Ga6P2AsSb3 (P3m1)
functional: SevenNet-0 (machine-learned potential)
formation energy: -0.22 eV per atom

Ta3Pt2 (I4/mmm, No. 139)
functional: SCAN
computed band gap: 0.00 eV

fcc Ar, pressure: 1.5 GPa
functional: vdW-DF3-opt2
computed band gap: 8.72 eV
experiment: Ar (solid, Fm-3m) at ambient pressure: band gap = 14.16 eV (4.2 K, exciton absorption series limit)

Fe3CoPt2 (P2/m, No. 10), (010) in-plane biaxial strain of -1.2%
functional: TM
magnetic moment: 1.83 μB per atom

TiAl2 (Pmmn, No. 59), +1.5% (001) biaxial strain, out-of-plane dimension fixed
functional: PET-OMAD-S (machine-learned potential)
energy relative to the unstrained cell: 5.149 meV/atom
mean in-plane stress, positive in tension: 3.029 GPa

Sc3Ag2Hg (P4/mmm, No. 123)
functional: r2SCAN
density of states within about 0.2 eV of the Fermi level: 0.646 states/eV per atom

PdSi (Pm-3m)
functional: PBEsol
bulk modulus: 173 GPa

L12 Fe3Ge, (001) in-plane biaxial strain of +3%
functional: TM
computed band gap: 0.00 eV

C7H8N4Te (P2_1, No. 4)
functional: r2SCAN+D3(BJ)
bulk modulus: 6 GPa

ScAl2Ga2N5 (I-4m2, No. 119), (001) in-plane biaxial strain of -1%
functional: r2SCAN
volume: 11.5 Å³ per atom

La2Pt3ZnSn4 (P-4m2), +3% biaxial strain in the (001) plane
functional: PBEsol
density of states within about 0.2 eV of the Fermi level: 0.455 states/eV per atom
mean in-plane stress, positive in tension: 2.412 GPa

Fe5Pt4Co (P4/mmm, No. 123)
functional: r2SCAN
magnetic moment: 1.91 μB per atom

μ-Mo6Co7
functional: HSE06
volume: 13.1 Å³ per atom
experiment: volume = 12.90 Å³/atom (diffraction)

Nb2MnFeIr2Al2 (P-4m2, No. 115), (001) in-plane biaxial strain of +0.75%
functional: LDA
density of states within about 0.2 eV of the Fermi level: 0.314 states/eV per atom
spin polarisation near the Fermi level: 64.52 %
largest spin moment on one atom: 1.039 μB
energy relative to the unstrained cell: 1.670 meV/atom
mean in-plane stress, positive in tension: 2.459 GPa

SrScS2 (R-3m)
functional: MS2
density of states within about 0.4 eV of the Fermi level: 0.415 states/eV per atom

TiPtPb (F-43m, No. 216), with the lattice vectors of HfPtPb
functional: vdW-DF3-opt2
Poisson's ratio (Hill average): 0.321
longitudinal speed of sound in a polycrystal: 3.548 km/s
transverse speed of sound in a polycrystal: 1.823 km/s
elastic Debye temperature: 216.5 K